Computed values

compound	space group	theory	G-modulus [GPa]	modulus of elasticity in tension [GPa]	experiment
hexagonal YScO3 (yttrium orthoscandate)	P63cm, no. 185	DFT (r2SCAN)	76	197	-
tetragonal Y2Si2O7 (YPS)	P41212, no. 92	DFT (r2SCAN)	71	186	Y2Si2O7 (C2/m): shear modulus = 65 GPa; Y2Si2O7 (beta (type C), C2/m): Young's modulus = 188 GPa (ceramic, 300 K, nanoindentation)